First-principles data

r2SCAN+rVV10 run on BiIn3Te6 in P21/m finished: volume = 36.6 Å³ per atom
r2SCAN+U run on Li6FeCr(CO3)2(PO4)2 in #6 finished: volume = 10.3 Å³ per atom
r2SCAN+U+rVV10 run on CuZnVO4 in #24 finished: net moment = 0.00 μB per atom
r2SCAN meta-GGA run on SmGdCrNiSi4 (012) surface in #59 finished: work function = 2.99 eV
r2SCAN+U run on Sr2ZnCoO4 in #26 finished: net moment = 0.00 μB per atom
r2SCAN+U run on GaVO3 in #161 (remark: not an altermagnet) finished: spin polarisation of a current along its best direction = 0.00 %, largest altermagnetic splitting = 0.00 eV, mean altermagnetic splitting = 0.000 eV
HSE06 hybrid DFT run on γ-orthorhombic B finished: calculated band gap = 2.21 eV [expt.: band gap = 2.1 eV (near-infrared and optical absorption edge)]
r2SCAN meta-GGA run on BiNbO4 in #9 finished: calculated least direct gap = 3.80 eV [expt.: BiNbO4 (P-1): band gap = 3.36 eV (powder, diffuse reflectance)]
r2SCAN meta-GGA run on SrLa2ZnO5 in #68 finished: net moment = 0.00 μB per atom
r2SCAN+rVV10 run on Ba2AuBi in #225 finished: calculated band gap = 0.69 eV
r2SCAN+rVV10 run on Fr4Sr3CaBi4 in #111 finished: bulk modulus = 16 GPa
r2SCAN meta-GGA run on Cu2TiO4 in P-1 finished: density = 5.40 g/cm³, energy above competing phases = 42 meV/atom, cohesive energy = 5.23 eV/atom
r2SCAN meta-GGA run on LaMgNiN3 in P-1 finished: calculated band gap = 0.21 eV
r2SCANh run on PbTa4O11 in #13 finished: volume = 12.7 Å³ per atom [expt.: PbTa4O11 (R3): volume = 12.94 Å³/atom (diffraction)]
HSE06 hybrid DFT run on GdBrF in #186 finished: calculated band gap = 1.55 eV
r2SCAN meta-GGA run on MnP-type PdGe in #62 finished: net moment = 0.00 μB per atom
r2SCAN meta-GGA run on ScFeGeTe in #156 finished: volume = 22.9 Å³ per atom
r2SCAN meta-GGA run on Mn4B3N in #187 finished: density = 6.64 g/cm³, energy above competing phases = 564 meV/atom, cohesive energy = 4.55 eV/atom, states at Fermi level = 0.28 per eV per atom
r2SCAN meta-GGA run on Ti4CrC5 in #87 finished: energy of formation = -0.74 eV per atom
r2SCAN+rVV10 run on NaIn2Bi in Cmcm finished: net moment = 0.00 μB per atom
r2SCAN meta-GGA run on TiNb4Te2S6 in #64 (remark: the magnetic order is undecided) finished: largest atomic moment = 0.75 μB, magnetisation = 0.03 T, size of the spin polarisation at Fermi level = 16 %
r2SCAN meta-GGA run on Co2BeB in P-6m2, (10-10) surface finished: surface energy = 2.26 J/m²
r2SCAN meta-GGA run on ScNi2Al in Fm-3m finished: volume = 13.5 Å³ per atom
HSE06 hybrid DFT run on LiScGeS4 in #62 finished: calculated band gap = 2.64 eV